Simulation summary

HSE06 gives AgAlO2 (Pna21) (+2.4% shear strain between [001] and [010]) a calculated smallest direct gap of 2.647 eV.
HSE12s gives rhombohedral Ge3Sb2Se2Te4 (R3m) a calculated smallest direct gap of 0.330 eV.
In the lab, Pb2ScNbO6 (alloy, Pm-3m) shows a band gap of 3.2 eV (optical absorption edge). TPSSh gives rhombohedral Pb2ScNbO6 (lead scandium niobium oxide) (R-3) a calculated smallest direct gap of 3.572 eV.
LDA predicts that K2MgSiS4 (I-42m) has a calculated smallest direct gap of 3.551 eV.
LDA predicts that tetragonal ordered Mg0.2Zn0.8S0.2Se0.8 (I-4m2) has a calculated smallest direct gap of 1.692 eV.
r²SCANh predicts that rhombohedral Ca2LaNbO6 (calcium lanthanum niobium oxide) (R3) (+1% biaxial strain in the (0001) plane) has a calculated smallest direct gap of 5.144 eV.
HISS gives monoclinic AgNCO (P2_1/m) (+2% biaxial strain in the (001) plane, other dimensions held) a calculated smallest direct gap of 5.338 eV.
Measurements on BaSnO3 (Pm-3m) find a smallest direct gap of 3.1 eV (cubic perovskite, single crystal, optical transmission). WC predicts that cubic BaSnO3 has a calculated smallest direct gap of 0.761 eV.
HSE06 gives trigonal SrMgS2O8 (P-3m1) a calculated smallest direct gap of 7.760 eV.
MVS gives Al3P2As (Imm2) (at 1 GPa) a calculated smallest direct gap of 2.174 eV.
HSE06 gives GaBP2 (R3m) a calculated smallest direct gap of 2.091 eV.
sX-LDA predicts that YSc2InN4 (Pmmm) has a calculated smallest direct gap of 1.544 eV.
In the lab, YNbO4 (C2/c) shows an optical gap of 4.1 eV (absorbance spectrum). HSE06 gives monoclinic YNbO4 (yttrium niobium oxide) (C2/m) a calculated smallest direct gap of 5.437 eV.
HSE06 predicts that cubic Mg2HfO4 (magnesium hafnium oxide) (Fd-3m) (at 4 GPa) has a calculated smallest direct gap of 6.436 eV.
In the lab, Ga0.25Al0.75N (alloy, wurtzite, P63mc) shows a band gap of 5.25 eV (film, 300 K, deep-UV photoluminescence). GW (G0W0@HSE06) predicts that rhombohedral ordered Ga0.25Al0.75N (R3m) has a calculated smallest direct gap of 5.082 eV.
HSE06 gives tetragonal Ag2Cu2TiSe4 (silver copper titanium selenide) (I-42m) (on the lattice of Ag2Cu2TiS4) a calculated smallest direct gap of 2.442 eV.